First-principles data

magnesium tin oxide (MgSn2O5) (Cmcm) | PBEsol | longest O–X distance (X = first-shell neighbor): 2.243 angstrom
AuAg2In3 (Amm2), -1% uniaxial strain along [100] | LDA | average DOS within approximately ±0.2 eV of the Fermi level: 0.296 states/eV per atom | strain energy: 0.507 meV atom⁻¹ | uniaxial stress (tension positive): -0.675 GPa
calcium cerium iron oxide (CaCeFe2O6) (R32), external pressure of 8 GPa | PBE | computed VBM–CBM gap: 0.00 eV
scandium monogermanide (ScGe) (Cmcm), biaxial ε_∥ = +1%, (100) plane | PBE | average DOS within approximately ±0.2 eV of the Fermi level: 0.516 states/eV per atom | ⟨v_F⟩: 4.341 10⁵ m/s
titanium molybdenum sulfide (TiMo3S8) (P-6m2) | rev-vdW-DF2 | formation energy per atom: -1.13 eV/atom
sigma-phase Ta2Al | r2SCAN+SOC | computed VBM–CBM gap: 0.00 eV [experiment: band gap 0 eV (metallic, no gap)]
CuPt-ordered AlGaAs2 | MACE-MPA-0 (machine-learned potential) | Hill shear modulus: 34.31 GPa | Hill-averaged Young's modulus: 89.23 GPa | ν_H: 0.300 | empirically estimated Vickers hardness: 5.181 GPa | longitudinal wave speed c_L in a polycrystal: 5.257 km/s | polycrystalline transverse sound velocity: 2.808 km/s
magnesium zirconium hydride (MgZrH6) (R-3m) | PET-MAD-S 1.6 (machine-learned potential) | V/N: 6.8 Å³ per atom
ZrMoCN (P3m1) | PBEsol | computed VBM–CBM gap: 0.00 eV
AgPd intermetallic (P3m1), biaxial ε_∥ = -2.4%, (11-20) plane | EAM (force field) | V/N: 15.6 Å³ per atom
potassium lanthanum tin oxide (KLaSn2O6) (P4/mmm), +1.5% uniaxial strain parallel to [001] | PBE+D3(BJ) (remark: doubtful) | hole conductivity effective mass (directional harmonic mean): 2.074 mₑ
indium gallium oxide (InGaO3) (R32) | PBE | formation energy per atom: -1.59 eV/atom
barium calcium tin oxide (Ba4CaSn5O15) (P4/mmm) | r2SCAN (remark: doubtful) | hole conductivity effective mass (directional harmonic mean): 1.240 mₑ
alpha-gallium mononitride | GW (G0W0 from LDA) | computed direct band gap: 2.933 eV [experiment: band gap 3.39 eV (bulk)]
cesium sodium tin fluoride (CsNaSnF6) (P3m1) | SevenNet-l3i5 (machine-learned potential) | V/N: 18.8 Å³ per atom [experiment: CsNaSnF6 (Pbcn): volume 17.40 Å³/atom (diffraction)]
Ti3C2 MXene (P63/mmc) | RPBE (remark: doubtful) | average DOS within approximately ±0.2 eV of the Fermi level: 0.286 states/eV per atom